{"compound": "LiAgCl2", "space_group": "P4/mmm", "system": "(110) surface, 10.7 Å film", "method": "RPBE", "IP [eV]": 4.93}
{"compound": "ordered W₀.₅Mo₀.₅Se₂", "space_group": "Pmmn", "system": "atomically thin sheet, 2L", "method": "LAK", "IP [eV]": 5.17}
{"compound": "ScCuS2", "space_group": "P3m1", "system": "(11-20) surface, 3.7 Å film", "method": "DFT (PBE)", "IP [eV]": 5.30}
{"compound": "hexagonal cadmium selenide (101̄0) surface", "system": "3.8 Å thin film", "method": "WC", "IP [eV]": 5.64, "measured": "CdSe (wurtzite, P63mc): ionisation energy = 6.62 eV (photothreshold)"}
{"compound": "chalcopyrite AgGaS2", "space_group": "I-42d", "system": "(110) surface, 6.1 Å film", "method": "PBE+D3", "IP [eV]": 5.96}
{"compound": "Al₂CS (112̄0) surface", "space_group": "R3m", "system": "6.9 Å thin film", "method": "DFT (r2SCAN)", "IP [eV]": 4.99}
{"compound": "ordered Ge₀.₅Si₀.₅O₂ (010) surface", "space_group": "Cmmm", "system": "12.4 Å thin film", "method": "HSEsol", "IP [eV]": 9.07}
{"compound": "AlBN2", "system": "C substituting for N (next to 2 B) in a sheet, 1 in 16", "method": "DFT (PBE)", "IP [eV]": 5.21}
{"compound": "MgO", "space_group": "Fm-3m", "system": "(001) surface, 4.3 Å film", "method": "DFT (PBE)", "IP [eV]": 5.27, "measured": "MgO (Fm-3m): ionisation energy = 6.7 eV (MIES)"}
{"compound": "SnS (tin monosulfide)", "space_group": "Pnma", "system": "(010) surface, 4.0 Å thin film", "method": "PBE0@PBE", "IP [eV]": 5.94, "measured": "SnS (Pnma): ionisation energy = 4.71 eV (single crystal, 300 K, XPS)"}
{"compound": "MnCrAl₂O₄Cl₄", "space_group": "Fmm2", "system": "atomically thin sheet, 2L", "method": "vdW-DF-cx", "remark": "doubtful", "IP [eV]": 6.12}
{"compound": "TiO₂ (titanium dioxide)", "space_group": "Pnma", "system": "(001) surface, 18.1 Å thin film", "method": "DFT (r2SCAN)", "IP [eV]": 6.91, "measured": "TiO2 (P42/mnm): ionisation energy = 7.57 eV (single crystal, (001) face, UPS work function plus XPS valence-band edge)"}
{"compound": "cuprite cuprous oxide (111) surface", "system": "9.8 Å thin film", "method": "DFT (PBEsol)", "IP [eV]": 4.89, "measured": "ionisation energy = 5.78 eV ((111) face, 90 K, 6 eV laser photoemission)"}
{"compound": "ordered Mg₀.₅Zn₀.₅O (112̄0) surface", "space_group": "R3m", "system": "8.2 Å thin film", "method": "WC", "IP [eV]": 5.61}
{"compound": "zincospiroffite (Zn₂Te₃O₈)", "system": "(001) surface, 11.5 Å thin film", "method": "DFT (PBE)", "IP [eV]": 5.79}
{"compound": "InTaS₂Se₂ (001) surface", "space_group": "P2₁/c", "system": "6.3 Å thin film", "method": "DFT (PBE)", "IP [eV]": 5.72}
{"compound": "ordered Sc₀.₇₅Al₀.₂₅N (010) surface", "space_group": "P2₁/m", "system": "4.6 Å thin film", "method": "DFT (PBEsol)", "IP [eV]": 3.59}
{"compound": "InS (indium monosulfide)", "space_group": "P6₃/mmc", "system": "atomically thin sheet, 4L", "method": "PBE0@PBE", "IP [eV]": 6.67}
{"compound": "BiSbTe3", "system": "sheet", "method": "DFT (PBEsol)", "IP [eV]": 5.14}
{"compound": "CsAg3S2", "space_group": "C2/m", "system": "(100) surface, 14.6 Å film", "method": "PBE+D4", "IP [eV]": 3.97}
{"compound": "Janus SnSSe", "system": "atomically thin sheet, 2L", "method": "PBEsol+D3", "remark": "doubtful", "IP [eV]": 5.86}
{"compound": "β-germanium nitride (0001) surface", "space_group": "P6₃/m", "system": "6.2 Å thin film", "method": "DFT (PBEsol)", "IP [eV]": 6.26}
{"compound": "Mo₃InTe₃ (0001) surface", "space_group": "P6₃/m", "system": "9.1 Å thin film", "method": "DFT (PBEsol)", "IP [eV]": 4.52}
{"compound": "ordered AlAs₀.₅Sb₀.₅ (112̄0) surface", "space_group": "R3m", "system": "6.3 Å thin film", "method": "optB88-vdW", "IP [eV]": 5.28}
{"compound": "ZnSiN₂ (zinc silicon nitride)", "space_group": "R3m", "system": "(112̄0) surface, 6.2 Å thin film", "method": "DFT (PBE)", "IP [eV]": 5.63}
{"compound": "TiGeO₄ (100) surface", "space_group": "Pmn2₁", "system": "5.8 Å thin film", "method": "LDA+U", "IP [eV]": 8.04}
{"compound": "Sc2AlN3", "space_group": "Cmcm", "system": "(001) surface, 4.3 Å film", "method": "DFT (LDA)", "IP [eV]": 3.77}
{"compound": "MgZnSSe (112̄0) surface", "space_group": "P3m1", "system": "8.1 Å thin film", "method": "DFT (LDA)", "IP [eV]": 6.20}
{"compound": "nantokite (copper(I) chloride)", "system": "(110) surface, 11.5 Å thin film", "method": "hybrid DFT (HSE06)", "remark": "doubtful: the cells may differ in a second way, such as a distortion that only some of them made, so their differences needn't come from the stated change", "IP [eV]": 6.61}
{"compound": "vacancy-ordered double perovskite cesium tellurium iodide (111) surface", "system": "13.4 Å thin film", "method": "DFT (r2SCAN)", "IP [eV]": 5.99}
{"compound": "CdI₂ (cadmium iodide)", "space_group": "R3̄m", "system": "atomically thin sheet, 2L", "method": "PBE+D3(BJ)", "IP [eV]": 6.25}
{"compound": "Pb2SeTe", "space_group": "R-3m", "system": "(11-20) surface, 8.9 Å film", "method": "DFT (PBEsol)", "IP [eV]": 4.76}